Computed values

Crystal, Space group, System, Theory, Result, experiment
Ta2Ga2C, P63/mmc, (0001) surface plane, r²SCAN+rVV10, surface energy 1.95 J/m2, -
titanium(IV) oxide(B), C2/m, -, HSE06, computed band gap 4.38 eV, "band gap 3.0 eV (TiO2 (B), n-type)"
Fe2Ga, Pnma, (013) surface plane, r²SCAN, work function 4.66 eV, -
Mg3Be8SnTe12, P1, -, HSEsol, computed band gap 1.26 eV, -
cadmium oxyorthosilicate, P4/nmm, -, r²SCAN, hole self-trapping energy 0.40 eV; depth of the self-trapped hole's level 1.26 eV, -
Hg3Te2Cl2, I213, -, HSE06, computed least direct gap 2.87 eV, "smallest direct gap 2.82 eV (295 K, absorption edge)"
AgIn2GaTe3Se2, P1, -, r²SCAN+rVV10, density 5.75 g/cm³; energy above competing phases 26 meV/atom; cohesive energy 3.17 eV/atom, -
IrPt8Zn2Al, P4/mmm, -, r²SCAN, bulk modulus 243 GPa, -
Si7C7H4, Amm2, -, "the study of doping limits (r²SCAN+rVV10, against HSE06's band edges)", p-type doping limit above the valence-band top -0.01 eV; n-type doping limit below the conduction-band bottom -1.12 eV, -
silver metaantimonate, P23, no spin, r²SCAN, computed least direct gap 0.99 eV, "AgSbO3 (Fd-3m): band gap 2.3 eV (powder, spectroscopic ellipsometry)"
Ir2Cu3, R-3m, -, r²SCAN, shear modulus 107 GPa; Young's modulus 278 GPa, -
Cu2NbSi, Cmcm, -, LDA, formation energy -0.38 eV/atom, -
YCu3Se3, Pnma, -, HSE06+D3, computed least direct gap 2.06 eV; computed band gap with spin-orbit coupling 1.92 eV; density 6.59 g/cm³; energy above competing phases 68 meV/atom, "YCu3Se3 (trigonal, P-3): band gap 0.88 eV (thermal gap from conductivity), density 5.8 g/cm³ (X-ray)"
MgBe31C16, I-43m, -, r²SCAN+rVV10, net magnetic moment 0.00 μB/atom, -
Ba2SrLa2Cu2Ti3O15, Pma2, -, r²SCAN+U, density 6.23 g/cm³; energy above competing phases 16 meV/atom; states at Fermi level 0.03 per eV per atom, -
Nd2Ni2In, Immm, "(011) surface plane, no spin", r²SCAN, work function 2.69 eV, -